Computed values

Formula; Symmetry; Case; Method; Remark; Result; experiment
lanthanum cobalt titanium oxide (La2CoTiO6); P4/mmm, no. 123; -; PBEsol; -; "DOS near EF (about ±0.2 eV) 0.186 states/eV per atom; spin polarisation of the electronic states near the Fermi level -11.27 %; maximum site-projected spin moment 0.431 μB"; La2CoTiO6 (P21/c): ordered moment 2.88 μB (for Co, 1.5 K, neutron powder diffraction)
PbGeP2; P3m1; -3.6% biaxial strain in the (0001) plane; PBE0; doubtful: the step to a band edge, which was taken from another method's bands, may not hold here; calculated smallest direct gap 2.046 eV; -
LiNO3; R-3c; +1% uniaxial strain along [11-20]; PBE0@PBE; -; calculated band gap 6.03 eV; -
vanadium tungsten oxide (VWO5); I4mm, no. 107; -; PET-OMat-S (machine-learned potential); -; cell volume per atom 17.5 Å^3/atom; -
ZnCdGeSiO6; R3, no. 146; -; PBEsol; -; cell volume per atom 10.2 Å^3/atom; -
CoWP; Pnma; +3.6% shear strain between [010] and [001]; WC; -; "DOS near EF (about ±0.4 eV) 0.629 states/eV per atom; energy relative to the unstrained structure 5.955 meV atom⁻¹; shear stress τ 4.364 GPa"; -
GaAlNP; P3m1, no. 156; +2% biaxial strain in the (0001) plane, other dimensions held; LDA; without LO-TO splitting; maximum zone-center phonon frequency (no LO-TO splitting) 544 cm^-1; -
potassium lanthanum oxide (KLaO2); R-3m, no. 166; -; MACE-MPA-0 (machine-learned potential); -; cell volume per atom 19.2 Å^3/atom; volume 18.49 Å³/atom (diffraction)
tantalum tungsten silicide (TaW3Si8); Immm, no. 71; -; SCAN; -; calculated band gap 0.00 eV; -
Na-Pb compound NaPb3; P4/mmm, no. 123; -; PBEsol; -; cell volume per atom 28.5 Å^3/atom; NaPb3 (Pm-3m): volume 28.93 Å³/atom (diffraction)
InGa3Se3S; P3m1; +2.25% biaxial strain in the (0001) plane; r2SCAN+D4; -; effective mass of electrons 0.12 m0; -
hafnium zirconium aluminum carbide (Hf3Zr3Al6C10); P3m1, no. 156; +3% biaxial strain in the (11-20) plane; r2SCAN; doubtful; energy relative to the unstrained structure 29.37 meV atom⁻¹; -
NbNO; I41md; at 4 GPa; RPBE; -; effective mass of electrons 0.38 m0; -
titanium tin oxide (TiSnO4); Pnc2, no. 30; -2.4% uniaxial strain along [010], other dimensions held; PBEsol; -; calculated band gap 2.85 eV; -
MoSi2-type OsAl2; -; -0.8% biaxial strain in the (001) plane; PBE+SOC; -; calculated smallest direct gap 1.202 eV; -
Ga2NP; Cm; +1% uniaxial strain along [001]; PBEsol; -; cell volume per atom 15.5 Å^3/atom; -